Computed values

Experimentally, unstrained Fe0.5Co0.5 (Pm-3m) has a saturation moment per atom of 2.42 μB (magnetization). DFT-LDA gives cubic FeCo (Pm-3m) (-1% uniaxial strain along [111]) a net magnetic moment of 2.14 μB/atom.
GGA-PBE predicts that cubic FeAgK2F6 (Fm-3m) (+2% uniaxial strain along [111], other dimensions held) (remark: not the ground state) has a net magnetic moment of 0.50 μB/atom.
r²SCAN gives ZrFe6Si6 (Cmmm) (+2.25% uniaxial strain along [1-100], other dimensions held) a net magnetic moment of 0.00 μB/atom.
GGA-PBE gives orthorhombic CoReZr (Amm2) a net magnetic moment of 0.00 μB/atom.
DFT-LDA gives rhombohedral manganese(II) sulfide (R-3m) (-1.2% biaxial strain in the (0001) plane) a net magnetic moment of 0.00 μB/atom.
GGA-PBEsol predicts that orthorhombic Zn2Mn2N (Cmmm) (remark: not the ground state) has a net magnetic moment of 0.68 μB/atom.
GGA-PBEsol gives FePtNi6 (P4/mmm) (remark: doubtful) a net magnetic moment of 0.88 μB/atom.
MS2 gives rhombohedral SnFe6LiGe3 (R3m) (-1.6% biaxial strain in the (0001) plane) a net magnetic moment of 0.83 μB/atom.
DFT-LDA predicts that rhombohedral Ti2PdCoCa6O12 (R32) (remark: doubtful: a missing or small moment may come from starting with too little spin, or none) has a net magnetic moment of 0.15 μB/atom.
r²SCAN gives orthorhombic InMn3Ti3P (Amm2) (on the lattice of Ti3Mn3InAs) (remark: doubtful) a net magnetic moment of 0.74 μB/atom.
optB86b-vdW predicts that tetragonal molybdenum dioxide has a net magnetic moment of 0.61 μB/atom.
revPBE predicts that tetragonal iron(II) oxide (I-4m2) (at 3 GPa) has a net magnetic moment of 0.00 μB/atom.
GGA-PBEsol gives TiNbCo4 (F-43m) (+3.6% biaxial strain in the (111) plane) a net magnetic moment of 0.30 μB/atom.
DFT-LDA gives monoclinic PdCrOSe (Pm) (+1.5% uniaxial strain along [100]) a net magnetic moment of 0.00 μB/atom.
r²SCAN gives trigonal NiHgNaF6 (P-31c) a net magnetic moment of 0.00 μB/atom.
GGA-PBEsol predicts that cubic MnKCsH6 (F-43m) has a net magnetic moment of 0.33 μB/atom.
DFT-LDA gives orthorhombic Ni2PdPt3Fe2 (Pmm2) a net magnetic moment of 1.12 μB/atom.
rev-vdW-DF2 gives trigonal TiSi3C3Sn (P3m1) a net magnetic moment of 0.04 μB/atom.
vdW-DF-cx predicts that L21 Co2ZnGe (on the lattice of FeCo2Ge) has a net magnetic moment of 0.02 μB/atom.
GGA-PBE gives DyAl (Pm-3m) a net magnetic moment of 2.41 μB/atom.
r²SCAN gives double perovskite FeIrLa2O6 a net magnetic moment of 0.50 μB/atom.
GGA-PBEsol gives hexagonal iron(II) telluride (P63/mmc) (started as P63/mmc) a net magnetic moment of 0.75 μB/atom.
PBEsol+U predicts that La2MnSnO6 (Fm-3m) (at 10 GPa) has a net magnetic moment of 0.49 μB/atom.
GGA-PBEsol gives tetragonal NbRuBa2O6 (P4/mmm) (+3% uniaxial strain along [110], other dimensions held) a net magnetic moment of 0.11 μB/atom.
DFT-LDA predicts that rhombohedral ZnMnO3 (R32) (+1.5% biaxial strain in the (0001) plane) has a net magnetic moment of 0.00 μB/atom.
r²SCAN gives tetragonal VZrSr2O6 (P4/mmm) a net magnetic moment of 0.10 μB/atom.
GGA-PBEsol predicts that tetragonal Ni6PdFe (P4/mmm) (+3% biaxial strain in the (001) plane) has a net magnetic moment of 0.84 μB/atom.
GGA-PBE gives tetragonal Ni2EuAs2 (I4/mmm) (-0.8% biaxial strain in the (001) plane) a net magnetic moment of 1.36 μB/atom.
Experimentally, unstrained Fe0.333Co0.333Ni0.333 (alloy, Fm-3m) has a saturation moment per atom of 1.702 μB (5 K, SQUID magnetometry). GGA-PBE predicts that trigonal NiCoFe (P3m1) (-3% uniaxial strain along [0001]) has a net magnetic moment of 1.56 μB/atom.
PBE+U predicts that rhombohedral CrZnBa3O6 (R-3c) has a net magnetic moment of 0.00 μB/atom.
In experiments on Fe0.5Ni0.5 (alloy, Fm-3m), the saturation moment per atom is 1.56 μB (single crystal, 300 K, disordered, volume magnetization). WC gives NiFe (R-3m) a net magnetic moment of 1.60 μB/atom.
revPBE predicts that monoclinic NiFeO2 (C2/m) (+2% biaxial strain in the (100) plane, other dimensions held) has a net magnetic moment of 0.00 μB/atom.